rhombohedral MgPbHfTiO₆ (space group #160) | PBE | electron effective mass m* 1.03 m_e
tetragonal AgCu₂AuSn₂ (space group #107) | PBEsol | volume 17.8 A^3/atom
AlBP₂, nanosheet | PBEsol | electron affinity χ 3.67 eV
SnBiSbSe4 (space group R3m), neutral Sb vacancy, 28-atom cell | SCAN | computed max. energy gap near EF 0.305 eV | computed energy of the lowest unoccupied state relative to the highest occupied state 0.000 eV
FePt, thin (110)-oriented layer, ~8 Å thick, outermost Fe replaced by Mn | vdW-DF-cx | net magnetic moment μ 1.92 μ_B/atom
rhombohedral ordered MnHf₀.₅Ti₀.₅O₃ (space group #146), Zr dopant on a Hf site, 1 of 4 replaced | PBEsol | M_tot per cell 0.000 Bohr magnetons | largest single-site spin moment (m_max) 4.495 Bohr magnetons
orthorhombic PtSi, (010)-oriented surface, 3.6-Å-thick slab | PBEsol | average nearest-neighbor distance ⟨dNN⟩ 2.429 Å | slab thickness between the outermost nuclei 2.656 Å | shortest interatomic contact 2.429 Å
TaTiSi₂, thin (100)-oriented layer, ca. 10 Å thick, in the ordered crystal's own setting, outermost Ti sites occupied by Nb | r2SCAN | D(E) averaged from about 0.2 eV below to about 0.2 eV above EF 0.569 states/eV per atom
hexagonal In₂Bi (space group #194), neutral Bi antisite on the In site (14-fold site), In-rich environment, 36 atoms per supercell | RPBE (remark: doubtful: it includes the strain energy of another functional's geometry) | energy of formation 0.02 eV
trigonal GaAl₅N₆ (space group #156) | PBE | computed max. energy gap near EF 2.890 eV | computed energy of the lowest unoccupied state relative to the highest occupied state 2.890 eV
orthorhombic ordered TlSe₀.₂₅S₀.₇₅ (space group #42) | r2SCAN | volume 27.5 A^3/atom
monoclinic InSb₃Se₃Te₃ (space group #6), nanosheet, 2-layer | PET-OMat-S+D3(BJ) (machine-learned potential) | cleavage energy Ecl 0.41 J/m2
hexagonal PbI₂ (space group #186), nanosheet, 2-layer | HSE06@PBE | IP 6.67 eV
monoclinic ordered W₀.₅Mo₀.₅Si₂ (space group #12), (100)-oriented surface, 3.9-Å-thick slab | LDA | average nearest-neighbor distance ⟨dNN⟩ 2.475 Å | slab thickness between the outermost nuclei 2.434 Å | shortest interatomic contact 2.434 Å
rhombohedral ReW₃S₄Se₄ (space group #160) | LDA (remark: doubtful: it includes the strain energy of another functional's geometry) | formation energy referenced to the R3m phases of WSSe and ReSSe 3.865 meV per atom
4H-SiC (space group #186) | HSE06@PBE | computed minimum direct band gap 4.407 eV [experiment: SiC (3C, F-43m): smallest direct gap 5.8 eV (X5v-X1c critical point transition, assigned with band calculation, reflectivity)]
YGe3 (space group Cmcm), (001) surface, 5.8 Å film | r2SCAN | specific surface energy 1.08 J/m2
NaCl-type SnSe, (001)-oriented surface, 6.0-Å-thick slab | HSE06 | electron affinity χ 3.30 eV [experiment: SnSe (orthorhombic (GeS-type, Pnma)): electron affinity 4.03 eV ((100) face, photoemission plus optical absorption)]
Nb3CN2 (space group Amm2), (010) surface, 18.3 Å film | PBEsol | D(E) averaged from about 0.2 eV below to about 0.2 eV above EF 0.445 states/eV per atom
rhombohedral CdCl₂ (space group #166), nanosheet, 2-layer | vdW-DF-cx | computed energy gap 3.92 eV [experiment: bulk CdCl2 (R-3m): band gap 6.4 eV (single crystal, near-normal-incidence reflectance)]
cubic CsSbO₃ (space group #221), Sn dopant on a Sb site, 1 of 8 replaced | r2SCAN | lattice constant a 4.145 Å | ⟨dNN⟩ (dopant site, 6-fold coordination) 2.149 Å | per-atom volume change ΔV/V0 0.901 %
orthorhombic ZrPbPBr (space group #31), nanosheet, 2-layer | PBE+D3(BJ) | average nearest-neighbor distance ⟨dNN⟩ 2.659 Å | out-of-plane distance between the outermost atoms 16.61 Å | mean spacing of neighbouring layers 9.103 Å
monoclinic SnSi₅Ge₆ (space group #8) | PBE+rVV10L | computed energy gap 0.30 eV
Pd2GeSi (space group Pmn21), (100) surface, 5.2 Å film | revPBE (remark: doubtful: it includes the strain energy of another functional's geometry) | specific surface energy 1.12 J/m2
AgIn (space group P-6m2), (11-20) surface, 7.9 Å film | LDA | specific surface energy 0.73 J/m2
FeAs2 (space group Pnnm) | PBEsol | volume 14.8 A^3/atom [experiment: volume 15.24 Å³/atom (diffraction)]
SnBiSbTe₄, neutral Bi antisite on the Sn site in a sheet, 28-atom supercell | PBEsol (remark: doubtful) | work function 4.19 eV
hexagonal ordered W₀.₄Mo₀.₆N (space group #187) | AM05 | D(E) averaged from about 0.4 eV below to about 0.4 eV above EF 0.548 states/eV per atom
zincblende Si₀.₅Ge₀.₅, (110)-oriented surface, 9.8 Å thick hydrogen-passivated film | PBE | electron affinity χ 3.43 eV
orthorhombic Y₃TaO₇ (space group #63) | PBE | volume 13.4 A^3/atom [experiment: Y3TaO7 (C2221): volume 13.17 Å³/atom (diffraction)]
CuPt-type In₀.₅Ga₀.₅As, Cd dopant on an In site, 1 of 7 replaced | optB88-vdW | computed energy of the lowest unoccupied state relative to the highest occupied state 0.000 eV
hexagonal MoRuN₂ (space group #194), (112̄0)-oriented surface, 7.1-Å-thick slab | PBEsol | D(E) averaged from about 0.2 eV below to about 0.2 eV above EF 0.579 states/eV per atom